Calculated properties

CuCrP2S6 (C2/c)
functional: r²SCAN+rVV10
formation energy per atom: -0.49 eV per atom

perovskite LaLuO3
functional: r²SCAN
ε(0): 32.3
experiment: static permittivity = 22 (perovskite, single crystal)

Nowotny phase NNb5Si3(10-10) slab
functional: r²SCAN
vacuum work function: 4.74 eV

monoclinic Au9Sn (C2/m)
functional: r²SCAN
volume: 18.1 A^3/atom

rhombohedral ILiMg2O6(10-11) slab (R3)
functional: r²SCAN
E_surf: 1.04 J/m²

cubic Al16Hf6Os7(111) slab (Fm-3m)
functional: r²SCAN
r2SCAN energy change on adsorption of CH4 without dissociation: -0.22 eV

orthorhombic AlNZr3 (Cmcm)
functional: GGA-PBEsol
average surface energy of the equilibrium crystal shape: 2.039 J/m²
percentage area of the main crystallographic form in the equilibrium habit: 26 %
flatness of the equilibrium crystal habit: 1.07
Wulff shape elongation: 1.02
sphericity Ψ of the equilibrium particle shape: 0.95
nanoparticle formation energy (size 5 nm): -0.796 eV per atom

orthorhombic Ce2Ni3Si5 (Ibam)
functional: r²SCAN
net magnetization: 0.00 μB/atom

tetragonal AlGeNi6(111) slab (P4/mmm)
functional: r²SCAN
E_surf: 2.20 J/m²

YAP (AlO3Y), (100)-oriented surface
functional: the study of adsorption in HSE06+D4 (starting from r²SCAN's structures)
H adsorption energy (HSE06+D4): 0.919 eV

monoclinic Ag2HgSe3SiTe(010) slab (Cm)
functional: RPBE
remark: relaxed again to a volume 12% larger than its try's
ΔE_C (RPBE): 4.48 eV

GeO3Zn ilmenite, F_{i}
functional: r²SCAN, against HSE06's band edges
donor ionisation energy (EC − ED): 1.90 eV
acceptor ionization energy: 2.52 eV
ionisation energy of the defect's deepest level with respect to the closer band edge: 1.90 eV

rhombohedral LaN2Th (R-3m)
functional: r²SCAN
formation energy per atom: -1.70 eV per atom

Cu2O (Pn-3m)
functional: r²SCAN
electronic contribution to the dielectric constant from r2SCAN: 8.31
experiment: electronic permittivity = 6.46

orthorhombic Ge4Hf2Ti3(021) slab (Pnma)
functional: r²SCAN
E_surf: 1.96 J/m²

orthorhombic BiCsTe3Zn (Cmcm)
functional: HSE
calculated smallest direct gap: 1.14 eV
calculated band gap including spin-orbit coupling: 0.47 eV

tetragonal Ir2Nb (I4_1/amd)
functional: r²SCAN
D_calc: 17.34 g/cm^3
E_hull (compound itself excluded from the hull): 14 meV atom⁻¹
energy of cohesion: 7.53 eV per atom
electronic density of states at the Fermi level N(EF): 0.53 per eV per atom

monoclinic Al3Au8La3 (C2/m)
functional: r²SCAN
volume: 21.2 A^3/atom

antifluorite Na2O, start: r²SCAN
functional: GW (G0W0 from r²SCAN)
calculated band gap: 4.53 eV

fcc In, spin-restricted
functional: r²SCAN+rVV10
volume: 25.6 A^3/atom
experiment: In (I4/mmm): volume = 26.14 Å³/atom (diffraction)

monoclinic BiO4Sc (P2/c)
functional: DD-r²SCANH with spin-orbit coupling
calculated band gap: 3.07 eV

Re4As6Se3 (R3m)
functional: r²SCAN+rVV10
D_calc: 9.53 g/cm^3
E_hull (compound itself excluded from the hull): -17 meV atom⁻¹
energy of cohesion: 4.74 eV per atom

tetragonal B2Nb3Ru5(100) slab (P4/mbm)
functional: r²SCAN
remark: on the Nb side of (100), O next to Nb, H to Nb and Ru
DFT-r2SCAN reaction barrier for H2O dissociation from the adsorbed molecular precursor: 0.21 eV
energy of dissociatively adsorbed H2O with adjacent fragments, using the r²SCAN functional: -2.55 eV
DFT-r2SCAN transition-state energy for bond cleavage in H2O: -0.854 eV

monoclinic GaNSnSr2 (P2_1/m)
functional: HSE
calculated band gap: 0.15 eV

triclinic Al12Fe7 (P-1)
functional: r²SCAN
maximum on-site magnetic moment: 2.40 μB
μ_0M_s: 0.00 T
modulus of the electron spin polarization P(EF): 0.00 %
energy change from FM to the most stable non-FM ordering: -6 meV per magnetic atom

kesterite Ag2Se4SiZn
functional: r²SCAN
formation energy per atom: -0.47 eV per atom

Hf4CoN2 (Cmcm)
functional: r²SCAN
D_calc: 13.20 g/cm^3
E_hull (compound itself excluded from the hull): -3 meV atom⁻¹
energy of cohesion: 6.95 eV per atom
electronic density of states at the Fermi level N(EF): 0.36 per eV per atom

Co4Ga3Ge (R3), (11-20) surface
functional: r²SCAN
E_surf: 1.72 J/m²

monoclinic AsRh2Sn(210) slab (P2_1/c)
functional: r²SCAN
vacuum work function: 4.71 eV

tetragonal As8In7S32Sb (I-4)
functional: HSEsol
volume: 25.7 A^3/atom

trigonal As2MnO6 (P-31m)
functional: HSE
calculated smallest direct gap: 3.76 eV
calculated band gap including spin-orbit coupling: 3.65 eV

CaZn(CO3)2 (R-3)
functional: r²SCAN
D_calc: 3.50 g/cm^3
E_hull (compound itself excluded from the hull): 1 meV atom⁻¹
energy of cohesion: 5.59 eV per atom
experiment: density = 3.45 g/cm³ (minrecordite, given as specific gravity)